GeSb2SeTe3, sheet, -0.5% biaxial strain in its plane
functional: DFT-PBEsol
remark: doubtful
ionization potential (IP): 4.68 eV

Co₂Ni in Cm, [001] axis strained uniaxially by +2%
functional: EAM (force field)
E_strain: 1.736 meV/atom
longitudinal stress in uniaxial tension (+) or compression (−): 2.231 GPa

GeSiSn₂ in P4̄m2, under biaxial strain of +1% in the (001) plane, other dimensions fixed
functional: DFT-PBEsol
remark: without LO-TO splitting
maximum zone-center phonon frequency (no LO-TO splitting): 324 1/cm

InOCl, sheet, +2.4% biaxial strain in its plane
functional: PBE+D3(BJ)
electron affinity (EA): 5.40 eV

epsilon-H₂Hf
functional: DFT-PBE
heat of formation: -0.50 eV per atom
expt.: formation enthalpy -132.7 kJ/mol

O₄TiW in I4̄m2
functional: DFT-PBEsol
volume: 10.8 Å³/atom

FeNi in C2/m, under biaxial strain of +1.5% in the (100) plane, other dimensions fixed
functional: DFT-PBE
density of electronic states g(E) within roughly 0.2 eV on either side of the Fermi level: 0.878 states/eV per atom
mean Fermi velocity ⟨vF⟩: 3.020 10⁵ m/s
near-EF spin polarization: -63.62 %
maximum site-projected spin moment: 2.684 μ_B
E_strain: 6.439 meV/atom
mean in-plane stress σ∥ (positive = tensile): 6.104 GPa
expt.: unstrained FeNi (alloy, Fm-3m): ordered moment 2.6 μB (for Fe, neutron diffuse scattering)

Al₂AsP in P3m1
functional: GW (G₀W₀@PBE)
computed direct gap Eg,dir: 2.775 eV

MgO₂Zn in Cm, (010) biaxial strain, ε = +1%
functional: HSE06@PBE
computed energy gap: 3.57 eV
expt.: MgO2Zn (alloy, P63mc): band gap 4.5 eV (film)

HfO₈Sn₂Ti in P3m1, [0001] axis strained uniaxially by +0.5%
functional: DFT-PBE
unit-cell edge length a: 6.218 Å
lattice constant c: 10.25 Å
D_calc: 2.863 g/cc
avg. NN distance rNN: 1.883 Å
shortest bond length from Hf to its first coordination sphere: 1.924 Å
maximum distance from Hf to its first-shell neighbors: 1.946 Å

rhodochrosite (CMnO₃) in R3̄c, (0001) biaxial strain, ε = -3%
functional: DFT-PBE
unit-cell edge length a: 4.661 Å
lattice constant c: 16.31 Å
D_calc: 3.731 g/cc
avg. NN distance rNN: 1.472 Å
shortest bond length from C to its first coordination sphere: 1.296 Å
maximum distance from C to its first-shell neighbors: 1.296 Å
expt.: unstrained CMnO3 (R-3c): a = 4.775, c = 15.648 Å (single crystal, single-crystal X-ray diffraction); unstrained CMnO3 (rhombohedral, R-3c): density 3.7 g/cm³ (single crystal)

InO₄P in P3₁21, in the InAsO₄ lattice
functional: HSE06@PBE
computed energy gap: 4.99 eV
expt.: unstrained InO4P (orthorhombic, Cmcm): band gap 4.5 eV